Calculated properties

In2O3 [Pbcn], uniaxial strain ∥ [010]: -1.5%; r2SCAN+D4; volume: 12.2 Å³/atom; vs measured: unstrained In2O3 (R-3c): volume = 12.61 Å³/atom (diffraction)
CoMn3B2 [Fmm2]; MACE-MPA-0 (machine-learned potential); volume: 8.6 Å³/atom
2H-SnS2 [P-3m1], uniaxial strain ∥ [1-100]: -1%; PET-OMAD-S+D3(BJ) (machine-learned potential); volume: 20.9 Å³/atom
AlCuMo [Fmmm]; optPBE-vdW; volume: 14.6 Å³/atom
AuCs5Br4 [I4/mmm]; r2SCAN; volume: 48.8 Å³/atom
MoW3O12 [Pm]; optB86b-vdW; volume: 14.1 Å³/atom
HBiS2 [C2/m]; LDA; volume: 22.0 Å³/atom
AlK2H5 [P4/mmm]; HSE06; volume: 15.5 Å³/atom
CaSrO2 [R-3m]; PET-OMat-S (machine-learned potential); volume: 15.9 Å³/atom
Zn2Cd3S4Se [R3m], uniaxial strain ∥ [11-20]: -0.5%; BEEF-vdW; volume: 24.7 Å³/atom
Al2PAs [C2/m]; PBEsol; volume: 22.3 Å³/atom
InCu4Ca [F-43m]; vdW-DF-C09; volume: 15.2 Å³/atom
AuCuY2 [Fm-3m]; SCAN; volume: 21.6 Å³/atom
Rh2Re [Immm]; r2SCAN; volume: 13.9 Å³/atom
BeMgGe2P4 [I-4], +1% (110) biaxial strain; PET-OMAD-S (machine-learned potential); volume: 19.8 Å³/atom
GaAsO4 [F-43m]; PBEsol; volume: 21.3 Å³/atom; vs measured: GaAsO4 (P3121): volume = 13.63 Å³/atom (293 K, diffraction)
PbLi2GeSe2S2 [Fmm2]; PET-OMat-S (machine-learned potential); volume: 22.9 Å³/atom
InLiS2 [P-4m2]; HSE06; volume: 22.7 Å³/atom; vs measured: InLiS2 (Pna21): volume = 22.43 Å³/atom (diffraction)
Sc2Y2O [P4/mmm]; BEEF-vdW; volume: 21.9 Å³/atom
BaSe3 [Cmcm]; r2SCAN; volume: 34.3 Å³/atom; vs measured: BaSe3 (P-421m): volume = 28.15 Å³/atom (diffraction)
YLi3As2 [P-3m1]; HSE06; volume: 17.3 Å³/atom
Ir2Na [Fd-3m]; PET-MAD-S 1.6 (machine-learned potential); volume: 16.8 Å³/atom
TiHfCN [I41md]; PBEsol; volume: 10.8 Å³/atom
Al2InSb3 [Imm2]; PET-OMAD-S (machine-learned potential); volume: 30.8 Å³/atom